Simulation summary

PET-OMat-S (machine-learned potential) gives orthorhombic La3Pb7 in Cmmm a bulk modulus of 43 GPa.
TASK gives orthorhombic NaAs3O4I2 in Amm2 (at 2 GPa) a hole mass (harmonic mean over directions) of 0.535 m_e.
rev-vdW-DF2 predicts that trigonal Pb5SnS5Te in P3m1 (-1.5% biaxial strain parallel to (0001)) has a volume of 27.7 Å³ per atom.
r2SCAN+rVV10 predicts that monoclinic Li2HfZr3N6 in Cm has a computed smallest direct gap of 2.262 eV.
r²SCAN predicts that rhombohedral K5HF4 in R-3m has a volume of 19.3 Å³ per atom.
SCAN predicts that hexagonal ZrSiC2 in P6_3mc has a hole mass (harmonic mean over directions) of 0.290 m_e.
vdW-DF predicts that monoclinic SrHg2InBi in C2/m (-1% biaxial strain parallel to (010)) has a volume of 31.5 Å³ per atom.
As measured, W18O49 (P2/m) has a volume of 13.13 Å³/atom (diffraction). r2SCAN+SOC predicts that monoclinic purple tungsten oxide in P2/m has a volume of 13.2 Å³ per atom.
GGA-PBEsol gives monoclinic KH2PO3Se in Cm a mean electron mass of 0.43 electron masses.
GLLB-SC predicts that hexagonal MgMoN2 in P6_3/mmc (+0.5% uniaxial deformation along [11-20]) has a hole mass (harmonic mean over directions) of 0.448 m_e.
GGA-PBEsol gives rhombohedral La2NiHfO6 in R-3 (remark: not the ground state) a volume of 12.6 Å³ per atom.
SCAN gives Bi2CN2O2 in P63/mmc an energy of formation of -0.45 eV per atom.
r²SCAN gives monoclinic ZrScAg8 in C2/m a lowest optical phonon at the zone centre (negative if imaginary) of 40.26 cm⁻¹.
r2SCAN+rVV10 gives Pb2Zn5S7 in R3m a mean electron mass of 1.04 electron masses.
MACE-MPA-0 (machine-learned potential) gives monoclinic Gd6As2P3Te in C2/m a shear modulus (Hill average) of 50.95 GPa, a Young's modulus (Hill average) of 124.8 GPa, a Poisson's ratio (Hill average) of 0.225, a longitudinal speed of sound in a polycrystal of 4.470 km/s, a transverse speed of sound in a polycrystal of 2.664 km/s and an elastic Debye temperature of 299.0 K.
r²SCAN gives cubic Cs2RbAsF6 in Fm-3m a computed band gap of 4.90 eV.
Experiment gives unstrained Ni3Fe (Cu3Au type, Pm-3m) an ordered moment of 2.99 μB (for Fe, ordered state). GGA-PBEsol gives L12 Ni3Fe in Pm-3m (+4.5% biaxial strain parallel to (111)) a density of states within about 0.2 eV of the Fermi level of 0.752 states/eV per atom, a spin polarisation near the Fermi level of -59.57 %, a largest spin moment on one atom of 2.902 μB, an energy relative to the unstrained cell of 53.79 meV/atom and a mean in-plane stress, positive in tension of 16.25 GPa.
PET-OMat-S (machine-learned potential) gives tetragonal barium zirconium oxide in I4/mcm (shear strain of +6.75% between the [100] and [001] directions) (remark: doubtful) an energy relative to the unstrained cell of 18.19 meV/atom and a shear stress of 5.696 GPa.
r²SCAN predicts that orthorhombic Ta11Cr in Cmmm has a density of states within about 0.4 eV of the Fermi level of 1.207 states/eV per atom.
PBE+U predicts that monoclinic Ca2Co2O5 in Cc has a largest spin moment on one atom of 2.940 μB.
GGA-PBEsol predicts that Li2CN2 in I4/mmm (-1% biaxial strain in the (001) plane) has a hole mass (harmonic mean over directions) of 1.092 m_e, an energy relative to the unstrained cell of 0.601 meV/atom and a mean in-plane stress, positive in tension of -0.703 GPa.
When CaTiN2 (Pmmn) is measured, a = 3.613 Å (293 K, diffraction, on the paper's own axes). r²SCAN gives orthorhombic CaTiN2 in Pmmn a lattice constant a of 3.633 Å, a lattice constant b of 3.914 Å, a lattice constant c of 7.549 Å, a density of 3.588 g/cm³ and a mean distance to the nearest neighbour of 2.018 Å.
MGGAC gives ErZrBi in P4/nmm (at 6 GPa) a spin polarisation near the Fermi level of -67.61 % and a largest spin moment on one atom of 2.634 μB.
MACE-MPA-0 (machine-learned potential) gives monoclinic Ga2AlN3 in Cm (50% unlike-species pairs, Cm ordering) an energy of formation of -0.84 eV per atom.